According to DFT (PBEsol), the niobium zirconium titanium oxide NbZrTi₂O₈ (P422) has a volume of 10.2 A^3/atom.

At the r2SCAN+D3(BJ) level, TaNbI₆Br₂ (C2) shows a volume of 34.7 A^3/atom.

At the r2SCAN+D3(BJ) level, CCl₃F₃Si (C2/m) (uniaxial [100] strain of +0.8%) shows a volume of 20.8 A^3/atom. As measured, unstrained CCl3F3Si (C2/m) has a volume of 21.24 Å³/atom (diffraction).

At the DFT (LDA) level, the gallium aluminum arsenide Ga₃AlAs₄ (P3m1) shows a volume of 22.2 A^3/atom.